First-principles data

When C4H3BrN2 in P21/c is calculated with rVV10 (remark: without LO-TO splitting), the maximum zone-center phonon frequency (no LO-TO splitting) is 3085 1/cm.
When MnFe6Co in Pmm2 is calculated with PET-OMat-S (machine-learned potential) (remark: without LO-TO splitting), the maximum zone-center phonon frequency (no LO-TO splitting) is 311 1/cm.
When Fe7SnAl4 in P-3m1 (constrained to the Fe7GaAl4 lattice) is calculated with DFT-HSE06, the density of states within about 0.4 eV of the Fermi energy is 0.289 states/eV per atom, the spin polarisation near the Fermi level is -40.25 % and the highest spin moment of any atom is 2.977 Bohr magnetons.
When IrAgCu2 in P2/m is calculated with MACE-MPA-0 (machine-learned potential), the volume per atom is 14.2 Å3/atom.
When AuSn4InSb4 in P2 (uniaxial strain ε = -1% along [001]) is calculated with DFT-PBEsol, the calculated energy gap is 0.00 eV.
We ran r2SCAN+rVV10 on ordered Sr0.25Ca0.75Ag in P3m1 and found that its density of states within about 0.2 eV of the Fermi energy is 0.557 states/eV per atom.
We ran HSE06+D3 on CdBi2S4 in R-3m (uniaxial strain ε = -1.5% along [1-100]) and found that its calculated minimum direct band gap is 1.697 eV, its E_strained − E_unstrained is 1.464 meV/atom and its applied uniaxial stress (σ > 0 for tension) is -1.205 GPa.
When Ni6In2BiSb in P-6m2 is calculated with DFT-r2SCAN, the volume per atom is 15.8 Å3/atom.
When Cr2NiPt5 in I4/mmm is calculated with PET-OMat-S (machine-learned potential), the formation energy per atom is -0.24 eV per atom.
When C14H12N2O4 in P-1 (+0.8% biaxial strain in the (001) plane) is calculated with HSE06+D3, the volume per atom is 9.5 Å3/atom. When unstrained C14H12N2O4 (P-1) is measured, the volume is 9.71 Å³/atom (173 K, diffraction).
We ran MS0 on TiNbSb in P4/nmm and found that its volume per atom is 18.4 Å3/atom.
When WF5 in C2/m is calculated with DFT (LDA), the density of states within about 0.4 eV of the Fermi energy is 0.876 states/eV per atom.
We ran r2SCAN+D3(BJ) on chalcostibite CuSbS2 and found that its volume per atom is 20.4 Å3/atom. As measured, it has a volume of 20.70 Å³/atom (diffraction).
When La2YScO6 in P-6m2 (uniaxial strain ε = -1% along [0001]) is calculated with DFT-HSE06, the average lateral strain is 0.193 %.
When Nb5AlC2 in P-6m2 (constrained to the Zr5AlC2 lattice) is calculated with vdW-DF2, the density of states within about 0.2 eV of the Fermi energy is 0.976 states/eV per atom.
When Y2MnZrS6 in R3 (+0.8% biaxial strain in the (10-10) plane) is calculated with DFT-HSE06, the volume per atom is 23.1 Å3/atom.